tetragonal PbSrSn₂O₆ (space group No. 123) by mBJ (remark: doubtful) → hole effective mass m_h* harmonically averaged over directions 1.547 m₀
(112̄0)-oriented rhombohedral ordered AlP₀.₅As₀.₅ surface (space group No. 160), 6.0 Å film by DFT (PBEsol) → theoretical band gap 0.30 eV
(010)-oriented orthorhombic InSn surface (space group No. 67), 6.9 Å film by DFT (r2SCAN) → surface energy γ 0.40 J/m²
(112̄0)-oriented trigonal TiNi₃Al₂ surface (space group No. 164), 4.1 Å film by DFT (PBEsol) → density of states within about 0.2 eV of the Fermi energy 0.711 states/eV per atom
(001)-oriented rutile hafnium(IV) oxide surface (space group No. 136), 6.4 Å film by vdW-DF-C09 (remark: doubtful: it includes the strain energy of another functional's geometry) → surface energy γ 1.94 J/m²
orthorhombic PbSnTe₂ (space group No. 51), In-for-Pb substitution, 12.5% In by DFT (PBEsol) → lattice constant a 7.788 Å, unit-cell edge length b 4.390 Å, cell parameter along the c axis 7.616 Å, mean dopant–neighbour distance over the 6 closest atoms 3.217 Å, relative change in volume per atom -0.673 %
tetragonal strontium titanium trioxide (space group No. 99) by DFT (PBEsol) → atomic volume 11.8 Å³ per atom; vs measured: SrTiO3 (Pm-3m): volume 11.91 Å³/atom (diffraction)
tetragonal KInTe₂ (space group No. 140), neutral K-on-In antisite defect, 32-atom cell by DFT (r2SCAN) → net spin magnetization integrated over the cell 1.997 μB, maximum site-projected spin moment 0.176 μB
(110)-oriented Nowotny–Juza LiMgAs surface, 4.4 Å film by HSE06@PBE → theoretical band gap 2.27 eV
(112̄0)-oriented trigonal trimagnesium diphosphide surface (space group No. 164), 12.4 Å film by DFT (PBE) (remark: doubtful: it includes the strain energy of another functional's geometry) → surface energy γ 0.85 J/m²
(112̄0)-oriented CuPt-ordered Al₀.₅Ga₀.₅As surface, 10.0 Å film by PET-OMAD-S (machine-learned potential) → surface energy γ 0.71 J/m²
(110)-oriented zinc blende cadmium(II) telluride surface (space group No. 216), 13.8 Å film by DFT (r2SCAN) → E_vac − E_CBM 3.76 eV; vs measured: CdTe (zinc blende, F-43m): electron affinity 4.28 eV (300 K)
tetragonal Hf₅Co₄Ni (space group No. 123), Sc-for-Hf substitution (site 3 of 3), 20% Sc by RPBE (remark: doubtful) → density of states within about 0.4 eV of the Fermi energy 0.764 states/eV per atom, net spin magnetization integrated over the cell 2.329 μB, maximum site-projected spin moment 0.796 μB
HgGeCl₆, ultrathin sheet by DFT (PBEsol) → lattice constant a 6.408 Å, average nearest-neighbor distance 2.357 Å, thickness d from the bottommost to the topmost atom 2.741 Å, average distance from Cl to the nearest atom 2.313 Å
trigonal AlCu₂InO₄ (space group No. 164), neutral O-site vacancy (next to 3 Al and 1 Cu), 32-atom cell by PBE0+D3(BJ)-ATM → theoretical maximum gap around the Fermi energy 2.188 eV, theoretical HOMO-LUMO energy gap ΔE_HL 2.188 eV
Hf2TiS6 (space group C2/m) by MACE-MPA-0 (machine-learned potential) (remark: doubtful: it includes the strain energy of another functional's geometry) → formation energy -1.45 eV atom⁻¹
monoclinic LiFeTiO₄ (space group No. 5), neutral O-site vacancy (site 3 of 4), 28-atom cell by DFT (PBE) (remark: doubtful: the moment doesn't fit the electron count, so bands are partly filled on this k-mesh) → net spin magnetization integrated over the cell 0.653 μB, maximum site-projected spin moment 3.648 μB
β-NiMn by DFT (PBE) → magnetization M 2.16 Bohr magnetons per atom
monoclinic ordered Sn₀.₁Si₀.₉ (space group No. 8), neutral Sn-on-Si antisite defect (site 9 of 9), 30-atom cell, Si-rich by BLYP (remark: doubtful: it includes the strain energy of another functional's geometry) → formation energy E_f -0.08 eV
orthorhombic NaLiCu₂Hf₄Se₁₀ (space group No. 38) by revPBE (remark: doubtful) → hole effective mass m_h* harmonically averaged over directions 0.395 m₀
Ti2SiGe (space group C2/m), (010) surface, 3.6 Å film by DFT (PBEsol) → average nearest-neighbor distance 2.565 Å, slab thickness d between the centres of the outermost atoms 2.486 Å, closest atom–atom distance 2.521 Å
Ga2AlP2Sb (space group P3m1), (11-20) surface, 4.0 Å film by DFT (PBEsol) → valence band maximum below the vacuum level 5.40 eV
strontium acetylide-I, Y-for-Sr substitution, 1 in 8 by WC (remark: doubtful) → net spin magnetization integrated over the cell 0.415 μB, maximum site-projected spin moment 0.057 μB
orthorhombic ordered Cs₀.₅Rb₀.₅O (space group No. 44) by DFT (PBEsol) → effective mass of electrons 0.60 m₀